{"formula": "orthorhombic LiSrSb", "sg": "Pnma", "xc": "HSE06+D3", "V/N [Å³/atom]": 25.3, "lab value": "volume 27.29 Å³/atom (diffraction)"}
{"formula": "orthorhombic lithium metathiogermanate", "sg": "Cmc2_1", "case": "temperature: 300", "xc": "Boltzmann equation in PET-MAD, on a structure that the potential relaxed and DFT didn't", "Tr(κL)/3 at 300 K (BTE, ML interatomic potential) [W/(m K)]": 7.85, "largest principal value of the lattice thermal conductivity tensor at 300 K (machine learning interatomic potential, phonon BTE) [W/(m K)]": 14.00, "MLIP-BTE phonon thermal conductivity at 300 K, minimised over all directions [W/(m K)]": 4.07, "highest-to-lowest directional ratio of lattice thermal conductivity κl at 300 K obtained by solving the BTE with a machine learning potential (MLP)": 3.44, "mean lattice contribution to the thermal conductivity at 300 K with all elements monoisotopic (Boltzmann equation, machine-learnt potential) [W/(m K)]": 8.05, "average fractional linewidth Γ/ω at T = 300 K from the phonon BTE with an ML potential [%]": 1.4}
{"formula": "tetragonal P4O6S4", "sg": "I-4c2", "case": "start: r²SCAN", "xc": "GW (G0W0 from r²SCAN)", "computed E_gap [eV]": 6.87}
{"formula": "KPd3BiS2", "sg": "R-3m", "xc": "r2SCAN", "computed E_gap [eV]": 0.00}